Simulation summary

tetragonal Hf2ZrNbN4 (hafnium zirconium niobium nitride) (P4mm) by PET-OMat-S (machine-learned potential) -> min. optical phonon freq. at Γ (imag. as negative) 103.7 cm-1
orthorhombic YScIn2N4 (yttrium scandium indium nitride) (Pmm2) by GGA-PBEsol -> me* 0.22 mₑ
trigonal Ga2In2As3Sb (P3m1), +1.6% uniaxial strain parallel to [1-100] by DFT-LDA (remark: without LO-TO splitting) -> maximum zone-center phonon frequency (no LO-TO splitting) 252 cm-1
KLuO2 (P63/mmc), +6.75% shear strain between [1-100] and [11-20] by AM05 -> energy relative to the unstrained structure 16.48 meV/atom, shear component of the stress tensor 5.136 GPa
Ti2S (P63/mmc) by HSE -> cell volume per atom 15.7 A^3/atom; vs experiment: Ti2S (Pnnm): volume 14.72 Å³/atom (diffraction)
Ga3AlN2As2 (Cm) by HSE -> cell volume per atom 16.2 A^3/atom
monoclinic Cu2InGaO4 (copper indium gallium oxide) (P2/m) by MS0 -> formation energy from the elements -1.30 eV per atom
orthorhombic Sb2Te5 (Fdd2) by r²SCAN -> cell volume per atom 43.4 A^3/atom
cubic MgSc3N (magnesium scandium nitride) (Pm-3m) by r²SCAN -> a-axis lattice constant 4.519 Å, ρ 3.115 g cm⁻³, ⟨dNN⟩ 2.447 Å
tetragonal Tl2YbCl4 (thallium ytterbium chloride) (I4/mmm), lattice parameters set to Cs2YbCl4 values by r²SCAN (remark: without LO-TO splitting) -> maximum zone-center phonon frequency (no LO-TO splitting) 243 cm-1
NaPbIrH6 (F-43m) by r²SCAN (remark: without LO-TO splitting) -> maximum zone-center phonon frequency (no LO-TO splitting) 2035 cm-1
hexagonal Zr3CoNi2Zn3 intermetallic (P-62m) by BEEF-vdW -> formation energy from the elements -0.36 eV per atom